Q: What does r²SCAN+rVV10 give for Cl18Cs2Nb6Pb (R-3)?
A: The mean atomic volume is 25.0 Å^3/atom.
In the lab, Cl18Cs2Nb6Pb (R-3) shows a volume of 25.16 Å³/atom (293 K, diffraction).